Calculated properties

TiSnS4 (Imma), +1% uniaxial strain along [001], other dimensions held by PBE -> strain energy 0.283 meV atom⁻¹, uniaxial stress (+ tensile, − compressive) 0.574 GPa
K3Sb2Cl9 (P321) by HSE06@PBE -> computed band gap 3.15 eV
Fe3Al (Fm-3m), at 12 GPa by PBEsol (remark: doubtful) -> electronic DOS in a window of about ±0.2 eV centered on the Fermi energy 0.851 states/eV per atom, spin polarization P close to the Fermi level -20.83 %
Ag3Al5 (P4/mmm) by r2SCAN -> unit-cell parameter a 4.048 Å, c 8.077 Å, crystal density 5.752 g cm⁻³, average nearest-neighbor distance ⟨d_NN⟩ 2.858 Å, minimum distance from Al to its nearest neighbors 2.857 Å, maximum first-shell bond length around aluminum 2.862 Å
LaYTa2O8 (C2), (100) biaxial strain, ε = -2.4% by SevenNet-l3i5 (machine-learned potential) -> strain energy 11.85 meV atom⁻¹, avg. in-plane stress (+ = tension) -6.176 GPa
ordered W0.4Mo0.6 (R-3m) by PBEsol -> computed band gap 0.00 eV
titanium arsenide (Fm-3m) by PBEsol -> electronic DOS in a window of about ±0.2 eV centered on the Fermi energy 0.732 states/eV per atom, Fermi-surface average of v_F 4.590 10⁵ m/s, ΔE relative to P63/mmc 103.4 meV atom⁻¹
Cd3SSeTe (P3m1) by PET-OMat-S (machine-learned potential) -> lowest optical phonon frequency at Γ (imaginary shown as negative) 21.21 1/cm
MnCoAl2 (P4/mmm) by LDA -> computed band gap 0.00 eV
Fe2Ni4GeSi (P4/mmm) by LDA -> electronic DOS in a window of about ±0.2 eV centered on the Fermi energy 1.189 states/eV per atom, spin polarization P close to the Fermi level -58.75 %, largest single-site spin moment (m_max) 2.089 Bohr magnetons
arsenic triselenide (C2/m) by PBE+D3(BJ) -> average volume per atom 22.9 Å³/atom; vs measured: volume = 23.13 Å³/atom (diffraction)
HfTi6N7 (I4/mmm), (001) biaxial strain, ε = -1% by PET-OMat-S (machine-learned potential) -> average volume per atom 9.8 Å³/atom
PtCo3SnS2 (R-3m), -0.8% uniaxial strain parallel to [0001] by PBEsol -> computed band gap 0.00 eV
Pb3SnTe4 (P4/mmm), (001) biaxial strain, ε = +2.4% by AM05 -> hole effective mass (harmonic mean over directions) 0.088 m_e, avg. in-plane stress (+ = tension) 2.617 GPa
Ga3Al2As4P (R3m) by PBE -> lowest optical phonon frequency at Γ (imaginary shown as negative) 47.87 1/cm
bcc Fe (Im-3m) by PBE -> electronic DOS in a window of about ±0.2 eV centered on the Fermi energy 0.966 states/eV per atom, Fermi-surface average of v_F 3.995 10⁵ m/s, spin polarization P close to the Fermi level 46.24 %, G_H 83.95 GPa, polycrystalline Young's modulus (Hill) 220.5 GPa, elastic stiffness constant C11 286.2 GPa; vs measured: shear modulus = 81.6 GPa (293 K), Young's modulus = 200 GPa (bcc, 298 K), C11 = 233 GPa (bcc, single crystal, 298 K)
double perovskite Sr2FeCoO6 (Fm-3m) by PET-OMat-S (machine-learned potential) -> average volume per atom 11.7 Å³/atom
AuAlO2 (R-3m), C2/m starting geometry by PBEsol -> ΔE relative to R-3m 0.00 meV atom⁻¹
CuAu-ordered InGaSb2 (P-4m2) by LDA -> average volume per atom 31.1 Å³/atom
HfTiVN3 (I4mm) by PBEsol -> heat of formation -1.61 eV per atom
1T-tantalum disulfide (P-3m1) by PBE+D3(BJ) -> unit-cell parameter a 3.327 Å, c 5.782 Å, crystal density 7.342 g cm⁻³, average nearest-neighbor distance ⟨d_NN⟩ 2.466 Å, minimum distance from S to its nearest neighbors 2.466 Å, maximum first-shell bond length around sulfur 2.466 Å; vs measured: a = 3.369, c = 5.894 Å (1T, X-ray powder diffraction), density = 7.16 g/cm³ (1s, x-ray)
Hf2ZrSnSe8 (P2/m) by vdW-DF-C09 -> electronic DOS in a window of about ±0.4 eV centered on the Fermi energy 0.155 states/eV per atom
bismuth oxide (R-3c) by HSE03 -> computed minimum direct band gap 3.391 eV; vs measured: Bi2O3 (β, tetragonal, P-421c): band gap = 2.58 eV
ordered Mg0.4Cd0.6Te (R3m), -2% uniaxial strain parallel to [0001] by revTPSS -> computed minimum direct band gap 1.377 eV; vs measured: Mg0.4Cd0.6Te (alloy, F-43m): band gap = 2.35 eV (film, 5 K)
wurtzite AlN (P63mc), -0.8% biaxial strain in the (10-10) plane by r2SCAN+D3(BJ) -> conduction-band effective mass 0.32 m_e
Fe8CuNi3 (P-3m1) by AM05 (remark: doubtful: it includes the strain energy of another functional's geometry) -> heat of formation 0.09 eV per atom
WRu2Al (Fm-3m), using the WFe2Al cell parameters by PBEsol -> electronic DOS in a window of about ±0.2 eV centered on the Fermi energy 0.739 states/eV per atom, Fermi-surface average of v_F 3.230 10⁵ m/s
Pb2SnS2Se (Cm) by PBE -> unit-cell parameter a 7.407 Å, cell parameter along the b axis 4.253 Å, c 10.44 Å, crystal density 6.832 g cm⁻³, average nearest-neighbor distance ⟨d_NN⟩ 2.863 Å, β (conventional cell) 90.33 °
HoAgS2 (I41/amd) by PBEsol -> heat of formation -1.31 eV per atom
2H-tin disulfide (P-3m1), under an applied pressure of 3 GPa by GW (G0W0 from PBE) -> computed minimum direct band gap 2.377 eV; vs measured: SnS2 (CdI2 type, P-3m1) at ambient pressure: smallest direct gap = 2.88 eV (single crystal, forbidden direct transitions, optical absorption)
CsPb2Cl5 (I4/mcm), at 3 GPa by PBEsol -> conduction-band effective mass 0.49 m_e
NaCa2Nb3O10 (P4/mmm) by MACE-MPA-0 (machine-learned potential) -> average volume per atom 14.7 Å³/atom